{"compound": "InScAl2N4", "space_group": "P3m1", "system": "-1% biaxial strain in the (10-10) plane", "method": "rVV10", "m_h* (harmonic average over directions) [m₀]": 0.824, "strain energy [meV atom⁻¹]": 2.293, "mean in-plane stress (negative in compression) [GPa]": -2.830}
{"compound": "Al2PN", "space_group": "P-4m2", "method": "PBEsol", "mean atomic volume [Å^3/atom]": 15}
{"compound": "GeSi5", "space_group": "P3m1", "system": "(0001) plane strained biaxially by +2.25%", "method": "Tersoff (force field)", "lowest ω_opt(Γ) (< 0 if imaginary) [cm⁻¹]": 112.5}
{"compound": "Ga2AsSb", "space_group": "P3m1", "system": "on the lattice of Al2AsSb", "method": "WC", "compression modulus [GPa]": 55}
{"compound": "V4N", "space_group": "Pm-3m", "method": "r2SCAN", "density of states within about 0.2 eV of the Fermi energy [states/eV per atom]": 1.178}
{"compound": "InAl5P6", "space_group": "Cm", "method": "LDA", "calculated direct band gap [eV]": 1.509}
{"compound": "B2 MnHg", "method": "PET-OMat-S (machine-learned potential)", "mean atomic volume [Å^3/atom]": 18, "observed": "volume = 18.21 Å³/atom (diffraction)"}
{"compound": "Cu3Au-type PtCu3", "method": "PBEsol", "mean atomic volume [Å^3/atom]": 12}
{"compound": "Cs2ZnS2", "space_group": "Ibam", "system": "(001) plane strained biaxially by +1.5%", "method": "HSE06@PBE", "calculated E_gap [eV]": 4.0}
{"compound": "GeBr4", "space_group": "P2_1/c", "system": "under an applied pressure of 1 GPa", "method": "r2SCAN+D3(BJ)", "remark": "doubtful", "CBM effective mass [m₀]": 0.90}
{"compound": "PdNi3Si4", "space_group": "Pm", "system": "uniaxial strain ε = +2.4% along [001]", "method": "r2SCAN", "mean atomic volume [Å^3/atom]": 13}
{"compound": "ReMoO6", "space_group": "Pmm2", "system": "-4.5% uniaxial strain along [010]", "method": "PBEsol", "mean atomic volume [Å^3/atom]": 13}
{"compound": "In", "space_group": "Im-3m", "method": "r2SCAN", "density of states within about 0.2 eV of the Fermi energy [states/eV per atom]": 0.453, "mean Fermi velocity ⟨v_F⟩ [10⁵ m/s]": 15.57}
{"compound": "ScInAl2O6", "space_group": "R3", "method": "PBEsol", "a [angstrom]": 5.105, "lattice constant c [angstrom]": 13.26, "density ρ [g/cm3]": 5.155, "average nearest-neighbor distance [angstrom]": 1.924, "distance from scandium to the closest atom in its first coordination shell [angstrom]": 2.058, "longest Sc bond length in the first coordination shell [angstrom]": 2.191}
{"compound": "willemite-II Si3N4", "system": "(001) plane strained biaxially by +3%", "method": "HSE06@PBE", "calculated E_gap [eV]": 5.2, "observed": "unstrained Si3N4 (amorphous): band gap = 5.0 eV (approximate value)"}
{"compound": "BaTi2SnS6", "space_group": "P4/mmm", "system": "at 0.5 GPa", "method": "PET-OMat-S (machine-learned potential)", "mean atomic volume [Å^3/atom]": 22}